Computed values

compound & symmetry & case & measured & functional & remark & result \\
\hline
La$_4$Zn & I4/mmm, tetragonal & - & - & r2SCAN & - & DOS near E$_F$ (about ±0.4 eV) 1.311 states/eV per atom; Γ-point frequency of the computational cell's topmost phonon branch 131.3 cm^-1 \\
NbVF$_6$ & I4/mmm, tetragonal & -0.5% uniaxial deformation along [110] & - & PBEsol & - & DOS near E$_F$ (about ±0.4 eV) 0.523 states/eV per atom; Γ-point frequency of the computational cell's topmost phonon branch 553.4 cm^-1; largest atomic spin magnetic moment 1.978 μB; strain energy 0.311 meV per atom; uniaxial normal stress (compression negative) -1.278 GPa \\
LaSi$_2$ & P6/mmm, hexagonal & - & - & AM05 & - & DOS near E$_F$ (about ±0.4 eV) 0.625 states/eV per atom \\
Pd$_3$Mg$_2$In & P$\bar{3}$m1, trigonal & - & - & PBEsol & - & DOS near E$_F$ (about ±0.4 eV) 0.384 states/eV per atom; Γ-point frequency of the computational cell's topmost phonon branch 268.9 cm^-1; PdIn–PdMg mixing energy (Pm$\bar{3}$m endmembers as reference) -43.84 meV per atom \\
AlB2-type YB$_2$ & - & - & - & PBEsol & - & DOS near E$_F$ (about ±0.4 eV) 0.351 states/eV per atom; polarization-averaged intraband plasma energy 5.272 eV; ab-plane unscreened plasma frequency 5.487 eV; bare c-axis plasma frequency ω$_p$,c 4.813 eV; direction-averaged resistivity scaling figure of merit (ρ$_{0λ}$) 11.24 10⁻¹⁶ Ω m²; resistivity–mean free path product in the basal plane 10.19 10⁻¹⁶ Ω m² \\
TaTi$_2$Si$_3$C$_6$ & P3m1, trigonal & - & - & PBEsol+SOC & doubtful: the average over energy may be far from the value at the Fermi level itself, and can even change the other way & DOS near E$_F$ (about ±0.4 eV) 0.261 states/eV per atom \\
SrAg$_4$Hg & P$\bar{6}$m2, hexagonal & - & - & PBEsol & - & DOS near E$_F$ (about ±0.4 eV) 0.372 states/eV per atom; Γ-point frequency of the computational cell's topmost phonon branch 201.2 cm^-1 \\
W & Im$\bar{3}$m, cubic & - & plasma energy 7 eV (infrared surface-wave interferometry); W (Im-3m): product of resistivity and mean free path 10.1 10⁻¹⁶ Ω m² (film, by Fuchs' model, Fuchs-Sondheimer fit of resistivity against thickness) & r2SCAN+SOC & - & DOS near E$_F$ (about ±0.4 eV) 0.395 states/eV per atom; polarization-averaged intraband plasma energy 6.792 eV; direction-averaged resistivity scaling figure of merit (ρ$_{0λ}$) 10.25 10⁻¹⁶ Ω m² \\
TaNbPt2Pd8 & C2/m & +1.5% uniaxial strain along [100] & - & r2SCAN & - & DOS near E$_F$ (about ±0.4 eV) 0.594 states/eV per atom; strain energy 1.792 meV per atom; uniaxial normal stress (compression negative) 2.399 GPa \\
Sc$_6$CoNi$_3$Zn$_2$ & I4mm, tetragonal & - & - & N12 & - & DOS near E$_F$ (about ±0.4 eV) 0.723 states/eV per atom; Sc$_3$Co$_2$Zn–Sc$_3$Ni$_2$Zn mixing energy (P4/mmm endmembers as reference) -0.043 meV per atom \\
TiNi2Si2 & Fmmm & - & - & HSE06 & - & DOS near E$_F$ (about ±0.4 eV) 0.485 states/eV per atom; Γ-point frequency of the computational cell's topmost phonon branch 557.0 cm^-1 \\
TaHfSe$_4$ & P2/m, monoclinic & - & - & LDA & - & DOS near E$_F$ (about ±0.4 eV) 0.397 states/eV per atom \\